With DFT-HSE06, we obtain for CaCu4P2 [R-3m, no. 166] a calculated band gap of 0.0 eV.
Calculations on Na6FeCl8 [Fm-3m] with r2SCAN+U yield a ρ of 2.29 g/cc and a formation energy ΔEcp relative to the most competing phases of -3 meV atom⁻¹.
Calculations on AgBiSn2Se4 [P2/m, no. 10] with HSEsol yield a calculated band gap of 0.0 eV.
With DFT-r2SCAN, we obtain for TiMo2Al [Fm-3m] a maximum local moment m_max of 0.26 Bohr magnetons, a net magnetization of 0.18 T, a magnitude of the spin polarisation of the Fermi-level density of states of 12 % and an energy change from FM to the most stable non-FM ordering of 4 meV per magnetic atom.
With r2SCAN+rVV10, we obtain for AgSbTe2 [I-42d, no. 122] an enthalpy of formation of 0.1 eV/atom. Experiment gives AgSbTe2 (Fm-3m) a formation enthalpy of -44.5 kJ/mol, or -0.115 eV/atom (298 K, EMF).
With DFT-r2SCAN, we obtain for MnB [I41/amd, no. 141] a maximum local moment m_max of 2.25 Bohr magnetons, a net magnetization of 1.52 T, a magnitude of the spin polarisation of the Fermi-level density of states of 6 % and an energy change from FM to the most stable non-FM ordering of 10.8 meV per magnetic atom. In experiments on MnB (Pnma), the saturation moment per atom is 0.9182 μB (powder, magnetometry).
With DFT-PBE, we obtain for HoPt [Pm-3m, no. 221] (remark: 4f levels left out) a calculated band gap of 0.0 eV.
Calculations on Nb2Ir2GaAs [P-4m2, no. 115] with DFT-r2SCAN yield an enthalpy of formation of -0.7 eV/atom.
Calculations on Th2Os2I [P63/mmc, no. 194] with r2SCAN+rVV10 yield a maximum local moment m_max of 0.08 Bohr magnetons, a net magnetization of 0.02 T and a magnitude of the spin polarisation of the Fermi-level density of states of 0.0 %.
With PBE+U, we obtain for MnO [Pmn21] a maximum local moment m_max of 4.05 Bohr magnetons, a net magnetization of 0.00 T and an energy change from FM to the most stable non-FM ordering of -128 meV per magnetic atom. As measured, MnO (Fm-3m) has an ordered moment of 4.79 μB (for Mn).
Calculations on LiB2C2 [Pbcn] with DFT-r2SCAN yield a C p partial density of states at the Fermi level of 0.181 per eV per atom of any kind.
With r2SCAN+rVV10, we obtain for ThTe2 [R-3m] a ρ of 6.65 g/cc, a formation energy ΔEcp relative to the most competing phases of 85 meV atom⁻¹ and a cohesive energy per atom of 5.13 eV/atom.
With r2SCAN+rVV10, we obtain for ScIBr [P-1, no. 2] a cell volume per atom of 30 A^3/atom.
Calculations on TiVSb [P63/mmc] (no spin) with DFT-r2SCAN yield a cell volume per atom of 17 A^3/atom.
Calculations on NiO(OH) [Cmc21, no. 36] with DFT-r2SCAN (remark: the magnetic order is undecided) yield a net spin moment of 0.0 Bohr magnetons per atom.
With r2SCAN+D3, we obtain for PtTeSe [P3m1, no. 156] a calculated band gap of 0.0 eV.
With r2SCAN+rVV10, we obtain for PaAsTe [I4/mmm, no. 139] a cell volume per atom of 25 A^3/atom.
Calculations on kotulskite (PdTe) [P63/mmc, no. 194] with DFT-r2SCAN yield a calculated band gap of 0.0 eV. Experimentally, it has a band gap of 0 eV (a metal, no gap).
With DFT-r2SCAN, we obtain for CuMn7O12 [P1, no. 1] a cell volume per atom of 10 A^3/atom.
Calculations on Sc2OsC2 [Immm, no. 71] with DFT-r2SCAN yield an enthalpy of formation of -0.3 eV/atom.
Calculations on Co3In2S2 [R-3m, no. 166] with DFT-PBE yield a cell volume per atom of 16 A^3/atom. As measured, it has a volume of 15.93 Å³/atom (diffraction).
With r2SCAN+rVV10, we obtain for Cs2CrI4 [P21/c, no. 14] a maximum local moment m_max of 3.71 Bohr magnetons, a net magnetization of 0.00 T and an energy change from FM to the most stable non-FM ordering of -2 meV per magnetic atom.
With DFT-r2SCAN, we obtain for NaZnN [P4/nmm, no. 129] a cell volume per atom of 13 A^3/atom.
Calculations on Mg2ZnN2 [P63/mmc, no. 194] with r2SCANh yield an enthalpy of formation of -0.7 eV/atom.